Calculated properties

1. Ti8CoIr (space group P2_1/m), 2 + 2 superlattice: DFT (r2SCAN) V/N 16 Å3/atom
2. ZrNb2N (space group P4/nmm): PET-OMat-S (machine-learned potential) V/N 16 Å3/atom
3. Ti2Cu5Ni5 (space group Pmmm), 1 + 1 superlattice: EAM (force field) V/N 12 Å3/atom
4. phosphonitrilic chloride (space group Cmc2_1): r2SCAN+D3(BJ) V/N 23 Å3/atom; vs measured: PNCl2 (Pnma): volume = 23.65 Å³/atom (diffraction)
5. Mg4RhNiAuAg (space group P3m1), 3 + 3 superlattice: DFT (r2SCAN) V/N 16 Å3/atom
6. ScTiCuAl3 (space group P3m1), 1 + 1 superlattice: OFR2 V/N 16 Å3/atom
7. NaCuMnTeSe (space group P3m1), 2 + 2 superlattice: DFT (r2SCAN) V/N 23 Å3/atom
8. rubidium fluoride (space group Cmcm): DFT (LDA) V/N 19 Å3/atom; vs measured: RbF (Fm-3m): volume = 22.43 Å³/atom (diffraction)
9. Ru2BiSb (space group Pmc2_1), 1 + 1 superlattice: DFT (r2SCAN) V/N 20 Å3/atom
10. Zr6CdIn (space group F4_132), 2 + 2 superlattice: DFT-PBEsol V/N 21 Å3/atom
11. anti-ThCr2Si2-type Gd2BiO2: DFT (r2SCAN) V/N 21 Å3/atom
12. ZrNbMo2SiGe (space group Pm), 1 + 1 superlattice: DFT (r2SCAN) V/N 16 Å3/atom
13. TiTaRe2Mo2 (space group Imm2), 1 + 1 superlattice: DFT-PBEsol V/N 16 Å3/atom
14. Cu5Au5Sn2 (space group P2_1), 2 + 2 superlattice: SevenNet-0 (machine-learned potential) V/N 16 Å3/atom
15. HfIr (space group P4/mmm): DFT (r2SCAN) V/N 17 Å3/atom
16. HfFeIrAl (space group F-43m): DFT-PBEsol V/N 14 Å3/atom
17. YGe2 (space group I4_1/amd): PET-OMat-S (machine-learned potential) V/N 22 Å3/atom
18. RuPtCuAl3 (space group Cmmm), 1 + 1 superlattice: PET-OMat-S (machine-learned potential) V/N 14 Å3/atom
19. atokite (Pd3Sn): DFT-PBEsol V/N 16 Å3/atom; vs measured: volume = 15.61 Å³/atom (diffraction)
20. CeSeBr (space group P4/nmm): DFT-PBEsol V/N 25 Å3/atom
21. ZrSi2 (space group Cmcm): DFT-PBEsol V/N 16 Å3/atom; vs measured: volume = 16.79 Å³/atom (diffraction)
22. Ba2ZrTiO6 (space group P4/mmm), 1 + 1 superlattice: PET-OMat-S (machine-learned potential) V/N 14 Å3/atom
23. A15 V3Sn: DFT (r2SCAN) V/N 15 Å3/atom; vs measured: volume = 15.39 Å³/atom (diffraction)
24. Ca2ZrSiO6 (space group P4/mmm), 1 + 1 superlattice: vdW-DF3-opt1 V/N 12 Å3/atom